1. SnHfO4 (space group #65): G0W0 with spin-orbit coupling calculated bandgap energy 4.7 eV
2. HgZn3Si12P3 (space group P-31m): r²SCAN+rVV10 weighted surface energy of the Wulff shape 0.48 J m-2, area fraction of the dominant facet family in the Wulff shape 73 %, flatness of the Wulff construction 5.06, crystal elongation from the Wulff construction 1, degree of sphericity of the equilibrium crystal habit 0.61, 5 nm particle formation energy 0.074 eV atom⁻¹
3. CaCdMn11Al7Si11O48As (space group #1): r²SCAN+U shear modulus 86 GPa, Young modulus 221 GPa
4. Sn6AgCu5Li11Na (space group #156): r²SCAN net magnetic moment μ 0.0 Bohr magnetons per atom
5. Cr5O12 (space group #198): r²SCAN+U atomic volume 15 Å^3/atom
6. platinum silicide (space group #140): r²SCAN shear modulus 41 GPa, Young modulus 112 GPa
7. PaNaO3(11-20) slab (space group #161): r²SCAN+rVV10 surface energy 1.2 J m-2
8. olivine-type Cd2GeO4 (space group Pnma): HSE06 atomic volume 14 Å^3/atom; vs experimental value: volume = 13.54 Å³/atom (diffraction)